1. trigonal InScAl4N6 [P3m1, trigonal]: GGA-PBEsol a 3.237 Å, c lattice constant 15.69 Å, density 4.101 g/cm³, mean distance to the closest neighbouring atom 1.923 Å
2. trigonal ordered In0.5Al0.5P0.5As0.5 [P3m1, trigonal], uniaxial strain ∥ [11-20]: +1.5%: GFN1-xTB (tight binding) ΔE vs. the undeformed cell 0.127 meV atom⁻¹, longitudinal stress in uniaxial tension (+) or compression (−) 0.202 GPa
3. V6Cu6B [Fd-3m]: GGA-PBE a 10.91 Å
4. trigonal ordered W0.75Mo0.25S1.5Se0.5 [P3m1, trigonal], uniaxial strain ∥ [11-20]: +3%: PBE+D3(BJ) theoretical band-gap energy 0.44 eV
5. rhombohedral LaScB2O6 [R-3, rhombohedral], uniaxial strain ∥ [11-20]: -1.5%: r²SCAN ΔE vs. the undeformed cell 1.376 meV atom⁻¹, longitudinal stress in uniaxial tension (+) or compression (−) -2.302 GPa
6. rhombohedral Nb3VWC5 [R3m, rhombohedral]: PET-OMat-S (machine-learned potential) bulk modulus B0 296 GPa
7. monoclinic Ir2PtNiSi4 [Pm, monoclinic]: SevenNet-0 (machine-learned potential) (remark: without LO-TO splitting) top zone-centre optical mode 343 cm-1
8. CrSe2, freestanding sheet, uniaxially strained in-plane by +2%, normal to a shortest lattice vector: LDA density of states within about 0.2 eV of the Fermi energy 0.872 states/eV per atom, spin polarization near the Fermi level 88.54 %, largest on-site spin moment 2.278 μB, ΔE vs. the undeformed cell 2.134 meV atom⁻¹, uniaxial stress (tension positive) 1.084 N/m
9. cubic SrSnO3 [Pm-3m], at 7.5 GPa: PW91 average volume per atom 13.1 Å^3/atom [experiment: SrSnO3 (Pnma) at ambient pressure: volume = 13.13 Å³/atom (diffraction)]
10. Rb3Cl2Br [P-6m2]: PBE+D3(BJ) average volume per atom 37.4 Å^3/atom
11. LaLuO3 [P3m1], -1.6% biaxial strain in the (0001) plane: LDA ΔE vs. the undeformed cell 6.742 meV atom⁻¹, average in-plane stress (tensile positive) -4.815 GPa
12. monoclinic ZrGeSiO6 [P2, monoclinic]: GGA-PBEsol formation enthalpy -2.58 eV/atom